crystal	space group	functional	volume [Å³/atom]	measured
Ba3P3O10Cl	#29	r2SCAN+rVV10	16.4	volume = 16.64 Å³/atom (293 K, diffraction)
AgAsSe2	#166	r2SCAN+D3	21.0	volume = 22.54 Å³/atom (diffraction)
NaSi3BO8	#2	optB88-vdW	11.4	volume = 11.33 Å³/atom (diffraction)
corundum-type dititanium trioxide	#167	MS2	10.3	volume = 10.44 Å³/atom (diffraction)
GGG garnet	-	PBE	12.2	volume = 11.87 Å³/atom (diffraction)
alpha-manganous sulfide	#225	RPBE	17.7	volume = 17.82 Å³/atom (diffraction)
CsCl-type PdLu	#221	optB86b-vdW	19.8	volume = 19.91 Å³/atom (diffraction)
indium monoantimonide-I	-	HSEsol	33.9	volume = 34.12 Å³/atom (diffraction)
cotunnite-type plumbous bromide	#62	revTPSS	30.8	volume = 30.32 Å³/atom (diffraction)
In2Li2GeS6	#9	HSE06+D3	21.4	volume = 22.29 Å³/atom (296 K, diffraction)
C15 cerium dialuminide	-	HSE06+D3	20.8	volume = 21.74 Å³/atom (diffraction)
AgZr2	#139	BLYP	22.4	volume = 21.08 Å³/atom (diffraction)
titanium(II) bromide	#164	r2SCAN	27.7	-
AlB2-type thorium disilicide	-	vdW-DF2	22.1	volume = 20.38 Å³/atom (diffraction)
disodium trititanate	#11	revPBE+D3	12.1	volume = 12.16 Å³/atom (diffraction)
rock-salt AgBr	Fm-3m	vdW-DF3-opt2	23.7	volume = 24.07 Å³/atom (diffraction)